With HISS, we obtain for LuYSi₂ (Pm, monoclinic) a V/N of 20.7 Å^3/atom.
With PBEsol, we obtain for CuAg3In4Te8 (R3m) a V/N of 32.1 Å^3/atom.
Experimentally, GaAu (Pnma) has a volume of 17.14 Å³/atom (diffraction). Calculations on GaAu (P6₃/mmc, hexagonal) with r2SCAN yield a V/N of 18.7 Å^3/atom.
Calculations on InAl₃Cd₂O₈ (R-3m, rhombohedral) with r2SCAN yield a V/N of 11.2 Å^3/atom.
Calculations on Al₆Cu₂Ru₃Co (I4mm, tetragonal) with PBEsol yield a V/N of 12.8 Å^3/atom.
Calculations on AlIn₂AsSb₂ (F222, orthorhombic) with r2SCAN yield a V/N of 24.6 Å^3/atom.
Calculations on Ni₂Co₂TaZr₇ (Cmm2, orthorhombic) with r2SCAN yield a V/N of 17.8 Å^3/atom.
With r2SCAN+rVV10, we obtain for VTi₂Si₂Ge (Cmmm, orthorhombic) a V/N of 14.2 Å^3/atom.
Calculations on MoGeO2 (R-3m) with r2SCAN yield a V/N of 11.8 Å^3/atom.
With HSE06, we obtain for Mg₆YLa (P4/mmm, tetragonal) a V/N of 25.5 Å^3/atom.
With PBEsol, we obtain for Zr8Cu2GaPd (P422) a V/N of 19.0 Å^3/atom.
With r2SCAN+rVV10, we obtain for Zr₄Si₄Te₂SeS (I4mm, tetragonal) a V/N of 20.0 Å^3/atom.
With SevenNet-0 (machine-learned potential), we obtain for Ni₄K₂Te₃Se (Amm2, orthorhombic) a V/N of 24.8 Å^3/atom.
With r2SCAN, we obtain for BaBi2As (C2/m) a V/N of 35.3 Å^3/atom.
With rVV10, we obtain for SnTeS₄ (P2/m, monoclinic) a V/N of 24.4 Å^3/atom.
Calculations on GaIn₂Sc₂N₅ (C2/m, monoclinic) with PET-OMat-S+D3(BJ) (machine-learned potential) yield a V/N of 11.5 Å^3/atom.
Calculations on ZrScGe (P4/nmm, tetragonal) with PBEsol yield a V/N of 20.2 Å^3/atom.
With r2SCAN, we obtain for CuBiSrS₃ (Cmcm, orthorhombic) a V/N of 22.7 Å^3/atom.
Calculations on AlMn₂Si (I4/mmm, tetragonal) with r2SCAN+rVV10 yield a V/N of 12.3 Å^3/atom.
Calculations on In₄HgSb₄Se (Cm, monoclinic) with PET-OMat-S+D3(BJ) (machine-learned potential) (remark: doubtful) yield a V/N of 34.1 Å^3/atom.
With r2SCAN+D3(BJ), we obtain for HfZrTiS4Se2 (Cm) a V/N of 22.3 Å^3/atom.
With PBEsol, we obtain for ZnPtRhSc (F-43m, cubic) a V/N of 14.9 Å^3/atom.
With r2SCAN, we obtain for Ru3Co2Ni (P3m1) a V/N of 12.3 Å^3/atom.
Calculations on MoWS₃Te (Pm, monoclinic) with HSE06+D3 yield a V/N of 19.7 Å^3/atom.
Calculations on Nb₄B₂SnS (P-6m2, hexagonal) with r2SCAN yield a V/N of 15.3 Å^3/atom.
With r2SCAN+D3(BJ), we obtain for HfS2Cl2 (C2/m) a V/N of 22.8 Å^3/atom.
Calculations on BaAuPb6 (P4/mmm) with PBEsol yield a V/N of 32.5 Å^3/atom.
With r2SCAN+D3(BJ), we obtain for Zr₂I₂BrCl (P1, triclinic) a V/N of 29.2 Å^3/atom.
With MEAM (force field), we obtain for Mn2Fe3Ni3 (P4mm) a V/N of 11.7 Å^3/atom.
With LDA, we obtain for Sb₂SSe₂ (Cm, monoclinic) a V/N of 24.6 Å^3/atom.
Calculations on Al₁₀InZn (C2/m, monoclinic) with PBEsol yield a V/N of 16.9 Å^3/atom.
Calculations on TaZr₂Se₆ (R-3, rhombohedral) with rVV10 yield a V/N of 24.8 Å^3/atom.